First-principles data

When rhombohedral Al4C3 (R-3m) (+2.4% uniaxial strain along [0001]) is calculated with PBEsol on HSE06 bands + spin-orbit coupling, the isotropically averaged electron mobility μe at room temperature is 322.2 cm²/Vs, the μe along the stress axis at room temperature is 252.2 cm²/Vs, the average electron mobility perpendicular to the stress at room temperature is 357.2 cm²/Vs, the hole mobility at room temperature averaged over x, y and z is 24.37 cm²/Vs, the longitudinal hole mobility μh (along the stress, T = 300 K) is 10.08 cm²/Vs and the 300 K mobility of holes averaged over directions perpendicular to the stress is 31.52 cm²/Vs.
When ClO3Rb (R3m, rhombohedral) is calculated with PBEsol, the Hill-averaged shear modulus GH is 9.82 GPa, the Young's modulus (Voigt–Reuss–Hill average) is 24.62 GPa, the elastic stiffness c11 is 39.25 GPa, the elastic stiffness c12 is 12.98 GPa and the elastic stiffness c13 is 12.24 GPa.
We ran HSE06@PBE on BN (F-43m) (+3% uniaxial strain along [110], other dimensions held) and found that its calculated smallest direct gap is 10.04 eV. In the lab, BN (hexagonal (h-BN), P63/mmc) shows a smallest direct gap of 6.45 eV (film, doped, 300 K, photocurrent excitation spectroscopy).
We ran r2SCAN+D3(BJ) on cubic BaO3Sn (Pm-3m, cubic) (under an applied pressure of 5 GPa) and found that its calculated band gap is 2.0 eV. In experiments on BaO3Sn (perovskite, Pm-3m) at ambient pressure, the band gap is 3.1 eV.